Calculated properties

r2SCAN+D3(BJ) predicts that a sheet of tantalum disulfide (bilayer, parallel stacking, S over S) has a D(E) averaged from about 0.2 eV below to about 0.2 eV above E_F of 0.514 states/eV per atom and a bilayer binding energy of 0.296 J m-2. In experiments on Ge2N2O (Cmc21), the volume is 13.68 Å³/atom (diffraction). PET-OMat-S (machine-learned potential) predicts that Ge2N2O in Cmc21 has a mean atomic volume of 14.2 Å^3/atom. rSCAN predicts that HfZrGeSiO8 in P2 (2 + 2 superlattice) (remark: doubtful: it includes the strain energy of another functional's geometry) has an E_f of -3.16 eV per atom. r2SCAN+rVV10 predicts that a sheet of Ge2Sb2S5 (two layers, parallel, S over a deeper S) has an a of 3.847 Å, a nearest-neighbor distance averaged over all atoms of 2.668 Å, a thickness d from the bottommost to the topmost atom of 28.24 Å and a center-to-center interlayer distance of 15.55 Å. DFT-HSE06 predicts that a sheet of MgI2 (two layers, parallel, I over a deeper I) has an ionization energy of 7.01 eV. PET-OMat-S (machine-learned potential) gives Pb2SiGeC4 in P3m1 (superlattice with a 1 + 1 repeat) an E_f of 0.95 eV per atom. DFT-PBE predicts that Y2TaNbO8 (yttrium tantalum niobium oxide) in P1 (superlattice with a 1 + 1 repeat) has a mean bond length at the Ta site for 7-fold coordination of 2.081 Å. Experiment gives GaAs (P63mc) a = 3.989, c = 6.564 Å (powder). Experiment gives GaAs (zincblende, F-43m) a density of 5.316 g/cm³ (300 K). DFT-PBEsol predicts that wurtzite gallium arsenide in P63mc has an a of 3.989 Å, a c of 6.577 Å, a ρ of 5.299 g/cm3, a nearest-neighbor distance averaged over all atoms of 2.448 Å and a mean bond length at the Ga site for 4-fold coordination of 2.451 Å.